First-principles data

PET-OMat-S (machine-learned potential) predicts that AlCo3Pd3Fe (#115) has a volume of 13.1 Å³ per atom.
DFT (PBEsol) gives Zr2SrBaO6 (#25) a distance from strontium to the furthest atom in its first coordination sphere of 3.172 Å.
DFT (PBEsol) gives Ta3HfC4 (#12) (+2% biaxial (100) strain at constant perpendicular cell length) an electronic DOS in a window of about ±0.2 eV centered on the Fermi energy of 0.304 states/eV per atom, an E(ε) − E(0) of 20.43 meV per atom and a mean in-plane stress σ∥ (positive = tensile) of 14.04 GPa.
Experiment gives LaN (Fm-3m) a volume of 18.30 Å³/atom (diffraction). DFT (PBE) predicts that rock-salt LaN (#225) has a volume of 18.7 Å³ per atom.
SevenNet-0+D3(BJ) (machine-learned potential) gives HfSi6C7 (#160) a C44 of 44.09 GPa, a VRH Poisson's ratio of 0.338, an isotropic aggregate VP of 8.377 km s⁻¹, a polycrystalline shear wave velocity of 4.145 km s⁻¹ and a Debye temperature from elastic wave velocities of 623.7 K.
RPBE gives Ge5Si6 (#15) (under 6 GPa) a computed band gap Eg of 0.00 eV.
SCAN predicts that alpha-NiS (P63/mmc) has an electronic DOS in a window of about ±0.2 eV centered on the Fermi energy of 0.643 states/eV per atom and an average Fermi velocity of 3.531 10⁵ m/s.
PBE+U gives Hf4Ni3PbO12 (#6) a volume of 12.1 Å³ per atom.
r2SCAN+D3(BJ) predicts that Ca2PbO4 (Pbam) has a hole effective mass (harmonic mean over directions) of 1.795 m0.
PBE0@PBE predicts that TaAlO4 (#119) ((001) in-plane biaxial strain of -1%) has a computed band gap Eg of 4.80 eV.
DFT (PBE) gives TiHfPb2O6 (#99) (initial space group Cm) a crystallographic density Dx of 8.807 g/cm^3, a ⟨dNN⟩ of 2.058 Å, a lattice constant a of 5.685 Å, a unit cell dimension c of 4.298 Å and a minimum Pb–neighbor distance d_min of 2.554 Å.
r2SCAN+D3(BJ) gives Re2Ti2SSe7 (#156) a crystallographic density Dx of 6.944 g/cm^3, a ⟨dNN⟩ of 2.512 Å, a lattice constant a of 3.422 Å, a unit cell dimension c of 24.83 Å and an average distance from the Ti site to its 6 nearest neighbors of 2.528 Å.
r2SCAN+D3(BJ) gives Mo4Se5S3 (#8) a lattice constant a of 11.26 Å, a unit-cell parameter b of 6.505 Å, a unit cell dimension c of 7.452 Å, a crystallographic density Dx of 6.194 g/cm^3, a ⟨dNN⟩ of 2.452 Å and a lattice parameter β (conventional cell) of 120.8 degrees.
HSE03 gives Sn2S3Te (#166) (under uniaxial strain of +2% in the [11-20] direction) a computed band gap Eg of 0.47 eV.
In experiments on CoFe (Pm-3m), the volume is 11.66 Å³/atom (diffraction). DFT (PBE) gives CoFe (Fd-3m) a volume of 11.4 Å³ per atom.
Experimentally, Bi2Te3 (R-3m) has a smallest direct gap of 0.18 eV. PBE+D3(BJ) predicts that Bi2Te3 (R-3m) has a computed smallest direct gap of 0.251 eV.
optB88-vdW gives NbTi5 (#47) ((010) in-plane biaxial strain of -1.2%) a volume of 17.3 Å³ per atom.
DFT (r2SCAN) gives Sn3Ge3Si6N16 (#1) an electron effective mass of 0.34 m0.
AM05 predicts that CuCo (#166) has a net magnetization of 0.78 Bohr magnetons per atom.
PBE+D3(BJ) predicts that BiZnCuS4 (#82) (under 0.5 GPa) (remark: doubtful) has an electronic DOS in a window of about ±0.2 eV centered on the Fermi energy of 0.305 states/eV per atom.
WC gives CuPt-ordered InGaSb2 (R3m) (+1.5% biaxial strain in the (0001) plane) a minimum optical phonon frequency ω_min at the Γ point (imaginary modes negative) of 36.02 cm^-1.
optB88-vdW predicts that Rb3Cl2Br (#164) has a C13 of 14.87 GPa, a C33 of 31.76 GPa, a C44 of 15.43 GPa, a VRH Poisson's ratio of 0.255, an isotropic aggregate VP of 3.244 km s⁻¹ and a polycrystalline shear wave velocity of 1.859 km s⁻¹.
DFT (PBEsol) gives Al6N5P (#156) a volume of 11.7 Å³ per atom.
DFT (LDA) predicts that 3R-WS2 has a C33 of 65.57 GPa, a C44 of 28.42 GPa and a VRH Poisson's ratio of 0.200.
SevenNet-l3i5+D3(BJ) (machine-learned potential) predicts that GaCaLiAs2 (#156) ((0001) in-plane biaxial strain of -2.4%) has a minimum optical phonon frequency ω_min at the Γ point (imaginary modes negative) of 77.89 cm^-1.
When Fe (Fm-3m) is measured, the bulk modulus is 127 GPa (fcc, zero-pressure value from linear pressure fit, synchrotron X-ray diffraction). PET-OMat-S (machine-learned potential) predicts that fcc Fe (remark: not the ground state) has a bulk elastic modulus of 106 GPa.
DFT (r2SCAN) gives HgKCO3F (#187) a crystallographic density Dx of 5.113 g/cm^3, a ⟨dNN⟩ of 1.791 Å, a lattice constant a of 5.125 Å, a unit cell dimension c of 4.551 Å and an average distance from the Hg site to its 2 nearest neighbors of 2.275 Å.
rev-vdW-DF2 gives GeSc2SeTe3 (#160) a volume of 29.4 Å³ per atom.
SevenNet-0 (machine-learned potential) gives Ruddlesden-Popper HfSr2O4 (#139) a volume of 15.5 Å³ per atom.
PET-MAD-S 1.6 (machine-learned potential) predicts that HgMgS2 (#123) has a bulk elastic modulus of 75 GPa.
DFT (r2SCAN) predicts that HfZrPbCaO6 (#82) has a computed smallest direct gap of 3.873 eV.
PET-MAD-S 1.6+D3(BJ) (machine-learned potential) predicts that TiZrBa2O6 (#123) (under uniaxial strain of +2% in the [001] direction) has a volume of 13.8 Å³ per atom.